cubic BaFe₃Hf₄O₁₂ (Im-3) | r2SCAN+U | calculated least direct gap 3.10 eV
monoclinic KBiSe₂ (C2/c) | HSE06 | calculated least direct gap 2.04 eV; vs experiment: KBiSe2 (alloy, Fm-3m): band gap 0.84 eV (diffuse reflectance)